DFT results

Formula  Space group  Case  measured  Functional  Volume [Å³/atom]
KS9  C2/c  -  -  r2SCAN+rVV10  27.3
RbCa2Ta3O10 (rubidium calcium tantalate)  P2_1/c  -  RbCa2Ta3O10 (P4/mmm): volume = 13.99 Å³/atom (diffraction)  DFT (r2SCAN)  14.0
Ge1 Mg16 Te18  P3  -  -  r2SCAN+rVV10  33.6
O27 Ru8 Tl8  P-4m2  -  -  DFT (r2SCAN)  12.5
sulvanite-type copper tantalum selenide  -  -  -  r2SCAN+rVV10  22.1
Ru2GaGe  Fm-3m  -  -  DFT (r2SCAN)  13.5
Ir3 O11 Th3  Pn-3  -  -  DFT (r2SCAN)  12.0
Hf1 K2 Mg1 Te4  P2/m  -  -  r2SCAN+rVV10  31.9
AgHF2 (silver hydrogen fluoride)  Pa-3  -  -  DFT (r2SCAN)  12.7
Cu1 I2 O2 Sr2  I4/mmm  -  -  r2SCAN+U+rVV10  22.9
B13 Hf2 Sc5  Pm  -  -  DFT (r2SCAN)  10.6
Cu2 O11 Ti5  P1  non-spin-polarized  -  r2SCAN+U  13.0
Ge3 Zr2  P4_2/nmc  non-spin-polarized  -  DFT (r2SCAN)  18.5
CsSr3Zn3Si20  P42/mmc  -  -  DFT (r2SCAN)  20.7
Ga1 Li1 O13 Sn2 Ta2 Zr1  C222_1  -  -  hybrid DFT (HSE06)  11.4
K3 O8 Sc1 V2  P-3m1  -  volume = 15.36 Å³/atom (293 K, diffraction)  DFT (r2SCAN)  15.2
Pb1 Pt2 Sn1  P-6m2  -  -  DFT (r2SCAN)  21.2
Cr1 Gd2 O8 Si1  I-4  -  -  DFT (r2SCAN)  11.7
Hf1 Mo1 Os1 V3  R3m  -  -  DFT (r2SCAN)  15.2
spinel magnesium cobaltite  -  -  -  r2SCAN+U  9.4
Hf5 Mn1 Sb3  P6_3/mcm  -  -  DFT (r2SCAN)  20.3
Ag4 Al3 Cd2  R-3m  -  -  DFT-PBEsol  17.1
NiSn  C2/m  -  NiSn (P63/mmc): volume = 18.18 Å³/atom (diffraction)  DFT (r2SCAN)  16.4
Hf2ZrCN2  P63/mmc  -  -  DFT (r2SCAN)  12.1